DFT results

With r²SCAN, we obtain for V7Mo in R-3m a shear modulus G of 30.2 GPa, a Young's modulus (Y) of 85.3 GPa, a Poisson coefficient of 0.41, a density of 6.89 g/cm^3, a bulk modulus of 166 GPa and a universal anisotropy index A^U of 6.3.
Calculations on CoHf2N2 (cobalt hafnium nitride) in I4/mmm, no. 139 with r²SCAN yield a shear modulus G of 169 GPa, a Young's modulus (Y) of 417 GPa, a Poisson coefficient of 0.23, a density of 12.6 g/cm^3, a bulk modulus of 256 GPa and a universal anisotropy index A^U of 0.21.
With r²SCAN, we obtain for intermetallic HfZr2Fe9 in R-3m, no. 166 a shear modulus G of 86.8 GPa, a Young's modulus (Y) of 220 GPa, a Poisson coefficient of 0.27, a density of 8.44 g/cm^3, a bulk modulus of 156 GPa and a universal anisotropy index A^U of 0.10.
Calculations on Ru2TiAl in P4/mmm with r²SCAN yield a shear modulus G of 104 GPa, a Young's modulus (Y) of 270 GPa, a Poisson coefficient of 0.30, a density of 8.30 g/cm^3, a bulk modulus of 226 GPa and a universal anisotropy index A^U of 0.27.
With r²SCAN, we obtain for Y2MgPt2 in Immm a shear modulus G of 37.5 GPa, a Young's modulus (Y) of 100 GPa, a Poisson coefficient of 0.34, a density of 9.14 g/cm^3, a bulk modulus of 103 GPa and a universal anisotropy index A^U of 0.47.
With r²SCAN, we obtain for intermetallic La3Pt4 in R-3, no. 148 a shear modulus G of 23.8 GPa, a Young's modulus (Y) of 66.1 GPa, a Poisson coefficient of 0.39, a density of 12.2 g/cm^3, a bulk modulus of 97.1 GPa and a universal anisotropy index A^U of 0.26.
Calculations on Y2AgAl in P4/mmm with r²SCAN yield a shear modulus G of 36.0 GPa, a Young's modulus (Y) of 91.9 GPa, a Poisson coefficient of 0.28, a density of 5.46 g/cm^3, a bulk modulus of 68.4 GPa and a universal anisotropy index A^U of 0.69.
With r²SCAN+U+rVV10, we obtain for alpha-CoI2 in P-3m1 a shear modulus G of 12.0 GPa, a Young's modulus (Y) of 30.4 GPa, a Poisson coefficient of 0.27, a density of 5.53 g/cm^3, a bulk modulus of 19.2 GPa and a universal anisotropy index A^U of 2.3. Experimentally, CoI2 (P-3m1) has a density of 5.584 g/cm³ (α).
With r²SCAN, we obtain for intermetallic Ti2TaAl3 in Cmmm, no. 65 a shear modulus G of 82.5 GPa, a Young's modulus (Y) of 206 GPa, a Poisson coefficient of 0.25, a density of 6.13 g/cm^3, a bulk modulus of 136 GPa and a universal anisotropy index A^U of 1.5.
Calculations on CrSiS3 in R-3 with r²SCAN+rVV10 yield a shear modulus G of 26.0 GPa, a Young's modulus (Y) of 64.8 GPa, a Poisson coefficient of 0.25, a density of 3.10 g/cm^3, a bulk modulus of 32.0 GPa and a universal anisotropy index A^U of 6.6.
With r²SCAN+U, we obtain for LaMgCrSnO6 in Pc, no. 7 a shear modulus G of 87.7 GPa, a Young's modulus (Y) of 226 GPa, a Poisson coefficient of 0.29, a density of 6.13 g/cm^3, a bulk modulus of 179 GPa and a universal anisotropy index A^U of 0.03.
Calculations on C8H6ClF3N2O4 in P-1, no. 2 with r²SCAN+rVV10 yield a shear modulus G of 5.1 GPa, a Young's modulus (Y) of 13.6 GPa, a Poisson coefficient of 0.34, a density of 1.88 g/cm^3, a bulk modulus of 12.3 GPa and a universal anisotropy index A^U of 3.4.
Calculations on BiScCr2O6 (bismuth scandium chromium oxide) in R3, no. 146 with r²SCAN+U yield a shear modulus G of 85.2 GPa, a Young's modulus (Y) of 220 GPa, a Poisson coefficient of 0.29, a density of 6.69 g/cm^3, a bulk modulus of 168 GPa and a universal anisotropy index A^U of 0.27.
With r²SCAN, we obtain for intermetallic MgNi5 in Cmmm, no. 65 a shear modulus G of 82.4 GPa, a Young's modulus (Y) of 212 GPa, a Poisson coefficient of 0.28, a density of 7.76 g/cm^3, a bulk modulus of 164 GPa and a universal anisotropy index A^U of 1.1.
With r²SCAN+U, we obtain for FeSnRuO6 (iron tin ruthenium oxide) in P4_2nm, no. 102 a shear modulus G of 92.9 GPa, a Young's modulus (Y) of 243 GPa, a Poisson coefficient of 0.31, a density of 6.18 g/cm^3, a bulk modulus of 207 GPa and a universal anisotropy index A^U of 2.1.
With r²SCAN+rVV10, we obtain for intermetallic Ba2IrCu in R3m, no. 160 a shear modulus G of 7.6 GPa, a Young's modulus (Y) of 20.6 GPa, a Poisson coefficient of 0.36, a density of 6.41 g/cm^3, a bulk modulus of 20.7 GPa and a universal anisotropy index A^U of 18.
Calculations on intermetallic Ca4PdCu3 in Pmm2, no. 25 with r²SCAN yield a shear modulus G of 21.6 GPa, a Young's modulus (Y) of 55.5 GPa, a Poisson coefficient of 0.28, a density of 4.03 g/cm^3, a bulk modulus of 42.8 GPa and a universal anisotropy index A^U of 0.23.
With r²SCAN, we obtain for Heusler Ba2HgSn a shear modulus G of 18.8 GPa, a Young's modulus (Y) of 46.1 GPa, a Poisson coefficient of 0.22, a density of 6.55 g/cm^3, a bulk modulus of 27.9 GPa and a universal anisotropy index A^U of 0.02.
With r²SCAN, we obtain for intermetallic Ti3WZn2 in P4/mmm, no. 123 a shear modulus G of 57.5 GPa, a Young's modulus (Y) of 151 GPa, a Poisson coefficient of 0.31, a density of 8.08 g/cm^3, a bulk modulus of 132 GPa and a universal anisotropy index A^U of 0.94.
Calculations on Cs2Li2PaSe4 (cesium lithium protactinium selenide) in C2/m, no. 12 with r²SCAN+rVV10 yield a shear modulus G of 17.9 GPa, a Young's modulus (Y) of 45.1 GPa, a Poisson coefficient of 0.26, a density of 5.19 g/cm^3, a bulk modulus of 31.2 GPa and a universal anisotropy index A^U of 0.42.
Calculations on intermetallic HfTi2MnCo8 in R3m, no. 160 with r²SCAN yield a shear modulus G of 69.5 GPa, a Young's modulus (Y) of 185 GPa, a Poisson coefficient of 0.33, a density of 8.76 g/cm^3, a bulk modulus of 178 GPa and a universal anisotropy index A^U of 1.3.
With r²SCAN, we obtain for SnWO4 (tin tungsten oxide) in P2_1/c, no. 14 a shear modulus G of 29.5 GPa, a Young's modulus (Y) of 75.7 GPa, a Poisson coefficient of 0.28, a density of 6.94 g/cm^3, a bulk modulus of 55.3 GPa and a universal anisotropy index A^U of 0.88. Measurements on SnWO4 (Pnna) find a bulk modulus of 73.6 GPa (synchrotron powder XRD in a diamond-anvil cell).
Calculations on Y2ScAl6 in P6/mmm with r²SCAN yield a shear modulus G of 67.4 GPa, a Young's modulus (Y) of 158 GPa, a Poisson coefficient of 0.17, a density of 3.53 g/cm^3, a bulk modulus of 78.5 GPa and a universal anisotropy index A^U of 0.50.
With r²SCAN, we obtain for AgPd2(PO4)2 in Fddd a shear modulus G of 48.5 GPa, a Young's modulus (Y) of 124 GPa, a Poisson coefficient of 0.27, a density of 5.51 g/cm^3, a bulk modulus of 88.1 GPa and a universal anisotropy index A^U of 0.41.